Simulation summary

| crystal | symmetry | case | method | remark | result | lab value |
|---|---|---|---|---|---|---|
| YRu2Si2 | I4/mmm, #139 | - | DFT-PBEsol | without LO-TO splitting | highest-frequency Γ mode without LO–TO splitting 403 cm-1 | - |
| In2Ga6Se5S3 | P3m1, #156 | - | PBE+D3(BJ) | - | a-axis lattice constant 3.767 angstrom; c lattice constant 31.88 angstrom; mass density 4.827 g/cm^3; mean nearest-neighbour distance 2.471 angstrom; shortest S nearest-neighbour distance 2.397 angstrom; longest S–neighbour distance in the first coordination sphere 2.509 angstrom | - |
| cubic lead titanate | - | under an applied pressure of 4 GPa | DFT-PBEsol | - | cell volume per atom 11.8 A^3/atom | PbTiO3 (P4mm) at ambient pressure: volume 12.67 Å³/atom (158 K, diffraction) |
| Sc3InAl2N6 | Cm, #8 | - | PET-OMAD-S (machine-learned potential) | - | formation enthalpy -1.33 eV/atom | - |